First-principles data

Formula & Space group & System & Theory & Remark & Result & measured \\
\hline
Cr3Si-type V$_3$As & - & +1.5% isotropic strain within the (110) plane & PET-OMat-S (machine-learned potential) & - & average volume per atom 13.5 Å3/atom & - \\
WMoS4 & P-6m2 & +1% biaxial strain in the (0001) plane & GW (G0W0 from LDA) & - & calculated band gap 1.24 eV & unstrained WMoS4 (alloy, P63/mmc): band gap 1.4 eV (photoluminescence at ambient conditions) \\
ZnAg3 & Cmmm & on the lattice of AuAg3 & DFT (PBE) & doubtful & DOS within ~0.2 eV of E$_F$ 0.304 states/eV per atom; mean Fermi speed 9.860 10⁵ m/s & - \\
Sn$_2$Si$_3$ & Imm2 & - & DFT (PBEsol) & - & DOS within ~0.2 eV of E$_F$ 0.077 states/eV per atom & - \\
K$_4$InTaCl$_{12}$ & R-3m & -3% isotropic strain within the (0001) plane & DFT (PBEsol) & - & calculated band gap 1.41 eV & - \\
PbSi$_3$ & C2/m & - & SCAN & doubtful & DOS within ~0.2 eV of E$_F$ 0.032 states/eV per atom & - \\
BaCaGa$_4$ & Pmmm & - & MACE-MPA-0 (machine-learned potential) & - & ΔH$_f$ -0.47 eV/atom & - \\
TaNbMoP$_3$ & R3 & +1.6% isotropic strain within the (10-10) plane & SevenNet-0 (machine-learned potential) & - & average volume per atom 15.7 Å3/atom & - \\
4H-SiC & - & +3% strain applied along the [0001] axis & r2SCAN meta-GGA & - & directional harmonic mean hole mass ⟨1/m$_h$*⟩⁻¹ 0.658 m_0; strain-induced change in total energy 15.71 meV per atom; uniaxial stress (tension positive) 15.92 GPa & unstrained SiC (4H, P63mc): hole mass 1 m_e (density-of-states) \\
Zr$_3$Nb$_2$C$_5$ & I4/mmm & 5 GPa & DFT (PBE) & - & DOS within ~0.2 eV of E$_F$ 0.296 states/eV per atom & - \\
CdCu$_2$O$_3$ & P3m1 & - & MACE-MPA-0 (machine-learned potential) & - & ΔH$_f$ -0.70 eV/atom & - \\
ScIn3O6 & Cm & - & r2SCAN meta-GGA & - & electron band mass 0.27 m_0 & - \\
shcherbinaite (V$_2$O$_5$) & - & - & GLLB-SC & - & calculated smallest valence-to-conduction band gap at the same k-point 3.430 eV & smallest direct gap 2.3 eV (powder, diffuse reflectance) \\
high quartz (SiO$_2$) & - & +0.8% isotropic strain within the (11-20) plane & Tersoff (force field) & - & average volume per atom 14.4 Å3/atom & unstrained SiO2 (P6222): volume 13.23 Å³/atom (diffraction) \\
Pb$_2$TiSnO$_6$ & P4mm & -1.2% strain applied along the [001] axis & DFT (PBE) & - & electron band mass 0.47 m_0 & - \\
A15 V$_3$Pt & Pm-3n & +2% strain applied along the [001] axis & MEAM (force field) & - & average volume per atom 14.1 Å3/atom & unstrained V3Pt (Pm-3n): volume 13.89 Å³/atom (diffraction) \\